First-principles data

formula; symmetry; case; functional; volume [A^3/atom]; expt.
Ca₂Ge₃O₈; R-3m, no. 166; -; r2SCANh; 11.6; -
TiWSn₂; P-1, no. 2; -; r²SCAN; 20.4; -
Ca₃O₂; Pmmn, no. 59; -; r²SCAN; 18.8; -
Mg₂BeO₃; Cmc2₁, no. 36; -; r²SCAN; 8.8; -
MgNiGe₃As₄; P2₁, no. 4; -; r2SCAN+rVV10; 19.7; -
BaNiTiO₄; P1, no. 1; -; r2SCAN+U; 12.1; -
ZnPdScF₇; C222₁, no. 20; -; r²SCAN; 13.0; -
CoRhZrTe₆; P-31m, no. 162; -; r2SCAN+rVV10; 25.5; -
TiTaMn₄; P6₃mc, no. 186; -; r²SCAN; 14.0; -
V3CS2; P63/mmc; -; r²SCAN; 12.3; -
InS; I4/mmm, no. 139; -; r2SCAN+rVV10; 22.0; InS (Pnnm): volume = 23.29 Å³/atom (diffraction)
BaMgSn2Se6; C2/c; -; r2SCAN+rVV10; 29.3; -
Ni₃IrO₅; P-1, no. 2; -; r2SCAN+U; 10.2; -
AgSbS₂; R-3m, no. 166; -; r²SCAN; 21.3; AgSbS2 (C2/c): volume = 23.17 Å³/atom (diffraction)
ilmenite AgSbO3; R-3; -; r²SCAN; 13.8; AgSbO3 (Fd-3m): volume = 13.44 Å³/atom (298 K, diffraction)
MgHg₂As₂; P4₂/nmc, no. 137; -; r2SCAN+rVV10; 25.8; -
YGe₃N₅; P2₁3, no. 198; -; r²SCAN; 12.4; -
Ge₃S₅; C222₁, no. 20; -; r2SCAN+rVV10; 23.5; -
Al3NbO6; P-1; -; r²SCAN; 9.4; -
NbAsO₃; P2₁/m, no. 11; -; r2SCAN+rVV10; 15.8; -
Bi₂SiS₅; P-1, no. 2; -; r2SCAN+rVV10; 27.0; -
ScZrN; I-4m2, no. 119; -; r²SCAN; 16.2; -
KCN; P4/mmm; -; r²SCAN; 18.6; -
Zn2OS; P21; no spin; r2SCAN+rVV10; 15.6; -